DFT results

DFT-HSE06 gives Ti5Ir4Al in P4/mmm a V/N of 15.0 Å^3/atom. SevenNet-0 (machine-learned potential) gives HfMn2Sb2 in I4/mmm a minimum optical phonon frequency ω_min at the Γ point (imaginary modes negative) of 33.24 cm⁻¹. SevenNet-l3i5 (machine-learned potential) predicts that In3GaAl2Sb6 in C222 has a minimum optical phonon frequency ω_min at the Γ point (imaginary modes negative) of 39.90 cm⁻¹. DFT-PBEsol gives KCdCrBr6 in P312 (-1% biaxial strain in the (0001) plane) a V/N of 31.9 Å^3/atom. DFT-PBEsol predicts that IrRhGe4 in P4/mmm has a density of states N(E) averaged over approximately EF ± 0.2 eV of 0.404 states/eV per atom. DFT-HSE06 predicts that GdSn3 in Pm-3m (remark: not the ground state) has a V/N of 26.1 Å^3/atom. In experiments on it, the volume is 25.46 Å³/atom (diffraction). PET-OMat-S (machine-learned potential) gives InGa5B2N8 in R3m a minimum optical phonon frequency ω_min at the Γ point (imaginary modes negative) of 47.79 cm⁻¹. DFT-PBEsol gives Ta3NbO10 in Cm (+1.6% biaxial strain parallel to (001)) (remark: doubtful) an electron band mass of 0.41 mₑ.